| Crystal | Space group | System | experimental value | Theory | Remark | Result |
|---|---|---|---|---|---|---|
| SnS2 | #227 | -3.6% uniaxial strain along [001], other dimensions held | unstrained SnS2 (P-3m1): highest zone-centre phonon 339 cm⁻¹ (single crystal, room-temperature far-infrared reflectivity) | HSE06 | without LO-TO splitting | top zone-centre optical mode 337 1/cm |
| BaIrNiCu | R3m | +1.6% biaxial strain in the (0001) plane, other dimensions held | - | HSE06 | - | frequency of the lowest Γ-point optical mode (negative values denote imaginary frequencies) 41.73 1/cm |
| ordered HfSi0.5Ge0.5O4 | #21 | - | - | PBEsol | - | VRH shear modulus G 66.21 GPa; Young's modulus (Voigt–Reuss–Hill average) 178.4 GPa; VRH Poisson's ratio 0.348; polycrystalline longitudinal sound velocity 6.416 km/s; aggregate shear-wave velocity VS 3.101 km/s |
| InAl2P2As | #44 | - | - | r²SCAN | - | atomic volume 22.8 A^3/atom |
| ordered In0.25Al0.75N | #160 | +3.6% biaxial strain in the (0001) plane | - | HSE06 | - | calculated bandgap energy 2.54 eV |
| BiPTe | #12 | at 1 GPa | - | rVV10 | - | atomic volume 28.5 A^3/atom |
| MgYInSiO6 | #146 | - | - | HSE06 | - | atomic volume 10.3 A^3/atom |
| Sn2Cd3S2Te3 | #12 | on the lattice of Sn2Ge3S2Te3 | - | PBEsol | without LO-TO splitting | top zone-centre optical mode 201 1/cm |
| SnGeSiO6 | #149 | - | - | optB88-vdW | - | enthalpy of formation -2.19 eV/atom |
| Mo3Ag | #223 | - | - | PBEsol | - | enthalpy of formation 0.36 eV/atom |
| ZrMo4VN6 | #146 | - | - | PET-OMat-S (machine-learned potential) | - | enthalpy of formation -0.63 eV/atom |
| YNi2Zn3 | #191 | - | - | HSE06 | - | enthalpy of formation -0.39 eV/atom |